monoclinic Ba$_{2}$BiTaO$_{6}$, uniaxial strain ε = -3% along [010]
functional: HSE06
computed bandgap energy: 3.31 eV
experimental value: Ba2BiTaO6 (R-3): band gap = 3.2 eV (film, 40 nm, optical absorption)

IrCr$_{2}$SbO$_{8}$ (space group #65), uniaxial strain ε = -1.5% along [001]
functional: r2SCAN
remark: doubtful
magnetic moment per atom: 0.33 Bohr magnetons per atom